{"compound": "BaSrTiZrO6", "space_group": "F-43m", "method": "MACE-MPA-0 (machine-learned potential)", "V/N [A^3/atom]": 14}
{"compound": "Zr2NbN3", "space_group": "C2/c", "method": "MACE-MPA-0 (machine-learned potential)", "V/N [A^3/atom]": 12}
{"compound": "B2 TiRu", "method": "LAK", "V/N [A^3/atom]": 15, "observed": "volume 14.47 Å³/atom (diffraction)"}
{"compound": "La3InB", "space_group": "Pm-3m", "method": "PBE", "V/N [A^3/atom]": 30}
{"compound": "HfZrN2", "space_group": "P-3m1", "system": "P-3m1 order with 25% unlike pairs", "method": "PET-MAD-S 1.6 (machine-learned potential)", "V/N [A^3/atom]": 12}
{"compound": "4H-Cu", "space_group": "P63/mmc", "method": "PET-OMat-S (machine-learned potential)", "V/N [A^3/atom]": 12, "observed": "Cu (Fm-3m): volume 11.81 Å³/atom (diffraction)"}
{"compound": "Cu2H2OS", "space_group": "Pm", "system": "-1.6% biaxial strain in the (001) plane", "method": "optB88-vdW", "remark": "doubtful: it relaxed to a cell whose proportions differ from the given one's by over 8%", "V/N [A^3/atom]": 11}
{"compound": "Zn3Bi2", "space_group": "Pn-3m", "system": "at p = 3 GPa", "method": "PW91", "V/N [A^3/atom]": 26}
{"compound": "ordered Sn0.25Si0.75", "space_group": "R3m", "method": "SevenNet-0 (machine-learned potential)", "V/N [A^3/atom]": 23}
{"compound": "Fe4Co3Ni", "space_group": "Im-3m", "system": "-2% axial strain in the [111] direction", "method": "PBE", "V/N [A^3/atom]": 11}
{"compound": "Ga3Al4PAs6", "space_group": "Cm", "system": "under biaxial strain of -2% in the (100) plane", "method": "PET-MAD-S 1.6 (machine-learned potential)", "V/N [A^3/atom]": 22}
{"compound": "Ti3Mo3Al2C4", "space_group": "P-3m1", "system": "at p = 4 GPa", "method": "PBEsol", "V/N [A^3/atom]": 12}
{"compound": "GdBi2O4I", "space_group": "P4/mmm", "system": "at p = 6 GPa", "method": "PBEsol", "V/N [A^3/atom]": 17, "observed": "GdBi2O4I (P4/mmm) at ambient pressure: volume 18.45 Å³/atom (diffraction)"}
{"compound": "MgZnSe2", "space_group": "R3m", "system": "at 1.5 GPa", "method": "PBEsol+D3(BJ)", "V/N [A^3/atom]": 23}
{"compound": "ordered In0.25Ga0.25Al0.5N", "space_group": "P-42m", "method": "PBE", "V/N [A^3/atom]": 12}
{"compound": "PbHfCSn", "space_group": "Pmm2", "method": "PBE+D3(BJ)", "V/N [A^3/atom]": 23}